Task: estimate the DFT (PBEsol) result for a (100) slab of rutile titanium dioxide (space group P4_2/mnm, tetragonal) (11.5 Å film).
Answer: valence band maximum below the vacuum level 7.64 eV
Measurements on TiO2 (P42/mnm) find an ionisation energy of 8 eV ((110) face).

Q: What does DFT (PBEsol) give for oxygen on the nitrogen site (site 2 of 2) in CN3Zr4 (space group R-3m, rhombohedral) (16.7% O)?
A: The lattice parameter a is 3.245 angstrom, the length of lattice vector c is 31.66 angstrom, the mean dopant-site bond length (CN = 6) is 2.309 angstrom and the relative change in volume per atom is -0.039 %.

Task: estimate the r2SCAN meta-GGA result for a (111) slab of vacancy-ordered double perovskite cesium platinum iodide (13.0 Å film).
Answer: valence band maximum below the vacuum level 5.66 eV

Task: estimate the DFT (PBEsol) result for vanadium on the niobium site in CNbTa (space group P3m1, trigonal) (16.7% V).
Answer: density of states within about 0.4 eV of the Fermi energy 0.406 states/eV per atom

Task: estimate the PBE+D3(BJ) result for MoS4W (space group Cm, monoclinic).
Answer: heat of formation -0.98 eV/atom

Task: estimate the HSEsol result for HfPdSi (space group Pnma, orthorhombic).
Answer: computed energy gap between occupied and unoccupied states 0.000 eV

Q: What does HSE06 hybrid DFT give for the (100) surface of BaBiO2Cl (space group Cmcm) (11.6 Å film)?
A: The valence band maximum below the vacuum level is 6.77 eV.

Q: What does PBE+D3(BJ) give for chlorine on the selenium site in NbSSe (space group P-6m2, hexagonal) (1 in 8) (remark: doubtful)?
A: The density of states within about 0.4 eV of the Fermi energy is 0.615 states/eV per atom.

Task: estimate the PET-OMAD-S (machine-learned potential) result for a neutral platinum-site vacancy in PtTe2 (platinum ditelluride) (space group P-3m1, trigonal) (27-atom cell, Te-rich).
Answer: E_form 0.75 eV

Task: estimate the DFT (PBEsol) result for a (100) slab of rammelsbergite (nickel diarsenide) (space group Pnnm, orthorhombic) (4.7 Å film).
Answer: work function Φ 4.80 eV

Q: What does MACE-MPA-0 (machine-learned potential) give for a neutral nitrogen-site vacancy (site 1 of 2) in β-diniobium nitride (27-atom cell, N-rich)?
A: The E_form is 3.01 eV.

Q: What does r²SCAN+D3(BJ) give for a neutral molybdenum-site vacancy (next to 3 S and 3 Se) in Mo2S2SeTe (space group P3m1, trigonal) (24-atom cell)?
A: The average outward relaxation of the first-neighbor shell around the defect is 0.003 angstrom and the maximum host-atom displacement is 0.125 angstrom.